DFT results

Calculations on cubic BaSnO₃ (uniaxially strained by -1% along [111]) with vdW-DF2 yield an atomic volume of 15.8 Å³/atom. In the lab, unstrained BaSnO3 (Pm-3m) shows a volume of 13.87 Å³/atom (diffraction).

Calculations on zinc-blende ZnS in F-43m (uniaxially strained by -0.8% along [110]) with Stillinger-Weber (force field) yield an atomic volume of 19.7 Å³/atom. Experiment gives unstrained ZnS (F-43m) a volume of 19.09 Å³/atom (diffraction).